Lu2TiO5 (Cmcm), pH: 7 by a Pourbaix diagram (r2SCAN, with tabulated energies of ions and oxides) => Pourbaix decomposition energy at pH 7 and 1.23 V 0.14 eV/atom, atomic fraction lost to dissolution or gas evolution at pH 7 and 1.23 V (excluding O and H) 67 %, Pilling–Bedworth ratio for the O-containing solids formed at pH 7 and 1.23 V 0.3
cubic ZrPt3, temperature: 1600 by PET-MAD => maximum minus minimum axial CTE (300–1600 K, uMLIP MD) 0.0 ppm/°C
La6Ge2AsTe3 (C2/m) by r2SCAN+rVV10 => magnetization M 0.00 μB/atom
BaBi2O6 (P-31m) by PBEsol => bulk modulus 75 GPa
aluminum monoselenide (No. 160) by r2SCAN+rVV10 => crystallographic density Dx 3.52 g/cm^3, decomposition energy ΔEd (compound minus competing phases) 11 meV/atom, E_coh per atom 4.04 eV/atom
HfAsS (No. 71) by r²SCAN => magnetization M 0.00 μB/atom
4H-SiC (P63mc), Cl on Si's site by r2SCAN, against HSE06's band edges => donor CTL below the CB minimum 2.06 eV, energy of the defect's acceptor level (E_VBM = 0) 2.12 eV, depth ΔE of the deepest defect level from the closer of Ec and Ev 1.08 eV
AlB2-type calcium diboride by r²SCAN => magnetization M 0.00 μB/atom